Simulation summary

- Ba2Sb (I4/mmm): LDA (VWN) calculated Eg 0.00 eV
- LaAgO2 (P63/mmc, #194), 20 GPa: HSE06@PBE calculated Eg 4.16 eV
- SnSrZr2O6 (Amm2): GGA-PBE (remark: doubtful) directional harmonic mean hole mass ⟨1/mh*⟩⁻¹ 2.946 m_e
- aluminium tantalate (AlTaO4) (Cmc21, #36), +1.5% strain applied along the [001] axis: GGA-PBE atomic volume 12.3 A^3/atom; vs measured: unstrained AlTaO4 (C2/m): volume 11.73 Å³/atom (diffraction)